{"compound": "quartz (SiO2)", "space_group": "P3221, no. 154", "system": "(0001)-oriented surface, thickness t = 18.4 Å", "method": "DFT-PBE", "theoretical band gap [eV]": 3.69, "observed": "bulk SiO2 (quartz, P3121): band gap 9.0 eV (approximate)"}
{"compound": "orthorhombic Ni3Fe", "space_group": "Pmmn, no. 59", "system": "(100)-oriented surface, thickness t = 6.0 Å", "method": "DFT-PBEsol", "theoretical band gap [eV]": 0.00}
{"compound": "rhombohedral ordered InP0.6As0.4", "space_group": "R3m, no. 160", "system": "(11-20)-oriented surface, thickness t = 6.4 Å", "method": "DFT-r2SCAN", "theoretical band gap [eV]": 0.88, "observed": "InP0.6As0.4 (alloy, F-43m): band gap 0.93 eV (film, 4 K, photoluminescence)"}
{"compound": "rhombohedral MoSeTe", "space_group": "R3m, no. 160", "system": "2D sheet, 3 monolayers", "method": "HSE06@PBE", "theoretical band gap [eV]": 0.60}
{"compound": "hexagonal SrAu5", "space_group": "P6/mmm, no. 191", "method": "rev-vdW-DF2", "theoretical band gap [eV]": 0.00}
{"compound": "monoclinic PtPdSe4", "space_group": "P21/c, no. 14", "method": "DFT-HSE06", "theoretical band gap [eV]": 0.80}
{"compound": "rutile SnO2", "space_group": "P42/mnm, no. 136", "method": "DFT-HSE06", "theoretical band gap [eV]": 2.40, "observed": "band gap 3.6 eV (300 K, optical)"}
{"compound": "zinc-blende GaSb", "space_group": "F-43m", "system": "(110) surface, 12.8 Å film", "method": "PBE0@PBE", "theoretical band gap [eV]": 1.64, "observed": "bulk GaSb (cubic, F-43m): band gap 0.72 eV (300 K)"}
{"compound": "orthorhombic ordered Hf0.5Zr0.5O2", "space_group": "Pmmn, no. 59", "method": "PBE0@PBE", "theoretical band gap [eV]": 6.97}
{"compound": "rhombohedral InScO3", "space_group": "R3c, no. 161", "system": "(11-20)-oriented surface, thickness t = 5.5 Å", "method": "DFT-r2SCAN", "theoretical band gap [eV]": 2.51}
{"compound": "rhombohedral CoNiGe2Si2", "space_group": "R-3m, no. 166", "system": "(11-20)-oriented surface, thickness t = 3.9 Å", "method": "DFT-PBEsol", "theoretical band gap [eV]": 0.00}
{"compound": "tetragonal Sc3Y2N5", "space_group": "I4/mmm, no. 139", "method": "DFT-PBE", "remark": "doubtful: the gap is so narrow that the bands may be crossed or inverted", "theoretical band gap [eV]": 0.06}
{"compound": "orthorhombic Ge2PBr", "space_group": "Pmn21, no. 31", "method": "HSEsol", "theoretical band gap [eV]": 1.54}
{"compound": "orthorhombic ordered W0.5Mo0.5Te2", "space_group": "Pmmn, no. 59", "system": "2D sheet, 4 monolayers", "method": "HSE06@PBE", "theoretical band gap [eV]": 1.26}
{"compound": "monoclinic MgCdZn2SeS3", "space_group": "Cm, no. 8", "method": "AM05", "theoretical band gap [eV]": 1.75}
{"compound": "monoclinic TiW3", "space_group": "C2/m, no. 12", "method": "DFT-r2SCAN", "theoretical band gap [eV]": 0.00}
{"compound": "tetragonal ThGe2", "space_group": "I41/amd, no. 141", "system": "(110)-oriented surface, thickness t = 5.7 Å", "method": "DFT-r2SCAN", "theoretical band gap [eV]": 0.00}
{"compound": "CaC2-I", "system": "(110)-oriented surface, thickness t = 10.8 Å", "method": "DFT-PBEsol", "theoretical band gap [eV]": 1.19}
{"compound": "β-GaS", "space_group": "P63/mmc, no. 194", "system": "2D sheet, 2 monolayers", "method": "PBE+D3(BJ)", "theoretical band gap [eV]": 2.08, "observed": "GaS (beta-GaS, hexagonal layered, P63/mmc): band gap 2.44 eV (few layers, 10.3 nm, spectroscopic imaging ellipsometry)"}
{"compound": "ordered Zr0.75Ti0.25S2", "system": "2D sheet", "method": "DFT (LDA)", "theoretical band gap [eV]": 0.72}
{"compound": "monoclinic ordered WS1.5Se0.5", "space_group": "C2/m, no. 12", "system": "2D sheet, layer count 1", "method": "optB88-vdW", "theoretical band gap [eV]": 1.86}
{"compound": "chalcopyrite CuInSe2", "space_group": "I-42d", "system": "(110) surface, 6.2 Å film", "method": "DFT (LDA)", "theoretical band gap [eV]": 0.78, "observed": "bulk CuInSe2 (I-42d): band gap 1.01 eV"}
{"compound": "monoclinic AgBiSeS", "space_group": "P2/m, no. 10", "method": "DFT-HSE06", "theoretical band gap [eV]": 0.74}
{"compound": "B1 MgS", "system": "(110)-oriented surface, thickness t = 7.3 Å", "method": "HSE06@PBE", "theoretical band gap [eV]": 2.85}
{"compound": "monoclinic PtCu3", "space_group": "C2/m, no. 12", "system": "(010)-oriented surface, thickness t = 8.1 Å", "method": "r²SCAN+rVV10", "theoretical band gap [eV]": 0.00, "observed": "bulk PtCu3 (disordered fcc (A1), Fm-3m): band gap 0 eV (metallic, no gap)"}
{"compound": "WZ AlAs", "system": "(11-20)-oriented surface, thickness t = 16.2 Å", "method": "MS2", "theoretical band gap [eV]": 1.86, "observed": "bulk AlAs (zincblende, F-43m): band gap 2.15 eV (300 K, indirect)"}
{"compound": "rhombohedral HfZr2Se6", "space_group": "R-3, no. 148", "system": "2D sheet, 2 monolayers", "method": "HSE06@PBE", "theoretical band gap [eV]": 1.32}
{"compound": "trigonal HgCd2S2Se", "space_group": "P3m1, no. 156", "method": "HSEsol", "theoretical band gap [eV]": 0.84}
{"compound": "Zr2NbCN2", "space_group": "Imm2", "system": "(010) surface, 9.1 Å film", "method": "DFT-r2SCAN", "theoretical band gap [eV]": 0.00}
{"compound": "monoclinic W2MoS6", "space_group": "Cm, no. 8", "method": "HSE06@PBE", "theoretical band gap [eV]": 1.47}
{"compound": "LaCuOSe", "space_group": "P4/nmm", "system": "(100) surface, 4.0 Å film", "method": "LAK", "theoretical band gap [eV]": 1.29, "observed": "bulk LaCuOSe (ZrCuSiAs type, P4/nmm): band gap 2.8 eV"}
{"compound": "rhombohedral InGaO3", "space_group": "R3c, no. 161", "system": "(11-20)-oriented surface, thickness t = 10.5 Å", "method": "HSE06@PBE", "theoretical band gap [eV]": 2.94, "observed": "bulk InGaO3 (β-Ga2O3 type, C2/m): band gap 3.3 eV (approximate)"}